DFT-r2SCAN predicts that tetragonal PSSc (P4/nmm) has an atomic volume of 16.6 A^3/atom.
PBEsol+D3(BJ) predicts that c-BP has an atomic volume of 11.3 A^3/atom. In the lab, it shows a volume of 11.77 Å³/atom (diffraction).
PET-OMAD-S (machine-learned potential) gives tetragonal Pt₂Si₂TiZr (P4̄m2) (under biaxial strain of -3% in the (001) plane) an atomic volume of 17.2 A^3/atom.
DFT-PBEsol gives Zr3TiO8 (P-43m) (+1.6% biaxial strain in the (001) plane) an atomic volume of 11.0 A^3/atom.